First-principles data

Within PBE+D3(BJ), monoclinic HfSnS₂Se₂ (P2/m) is found to have a bulk modulus of 36 GPa.
monoclinic Nb₄P₄SeS₃ (C2) was studied in SevenNet-0 (machine-learned potential), where its bulk modulus equals 109 GPa.
Ru2Ni (P-3m1) was studied in MACE-MPA-0 (machine-learned potential), where its bulk modulus equals 246 GPa.
Experiment gives Mg2GeO4 (Pnma) a bulk modulus of 120 GPa (Brillouin spectroscopy). tetragonal magnesium orthogermanate (I4̄2d) was studied in MACE-MPA-0+D3(BJ) (machine-learned potential), where its bulk modulus equals 82 GPa.
In experiments on MgGeO3 (ilmenite, R-3), the bulk modulus is 195 GPa (powder, isothermal, diamond anvil cell XRD). Within MACE-MPA-0+D3(BJ) (machine-learned potential), monoclinic magnesium metagermanate (C2/m) is found to have a bulk modulus of 129 GPa.
rhombohedral Al₅InP₅As (R3) was studied in GFN1-xTB (tight binding), where its bulk modulus equals 68 GPa.
Within DFT (PBE), tetragonal Ba₃SrF₄Cl₄ (I4mm) is found to have a bulk modulus of 41 GPa.
Within DFT (PBEsol), monoclinic MgCd₂Zn₃O₆ (magnesium cadmium zinc oxide) (Cm) is found to have a bulk modulus of 123 GPa.